Compound, Space group, System, observed, Functional, Volume per atom [Å3/atom]
LaPdSi, "I4_1md, No. 109", -, -, r²SCAN, 22.4
Hg3ZnTe4, "Amm2, No. 38", under 2 GPa pressure, -, r²SCAN, 32.2
Mg2ScPd2, "C2/m, No. 12", -, -, WC, 17.4
Cs2Li3At5, C2/m, -, -, optB88-vdW, 42.4
Ag3PO4, P-3m1, -0.5% uniaxial strain along [11-20], unstrained Ag3PO4 (P-43n): volume = 13.68 Å³/atom (diffraction), r2SCAN+D4, 13.6
wurtzite MgTe, P63mc, at 4 GPa, MgTe (P63mc) at ambient pressure: volume = 33.00 Å³/atom (diffraction), sX-LDA, 29.2
Ba2SrO3, "P-3m1, No. 164", -, -, r²SCAN, 19.9
Ti4MoAl3, "P4/mmm, No. 123", -, -, BEEF-vdW, 16.1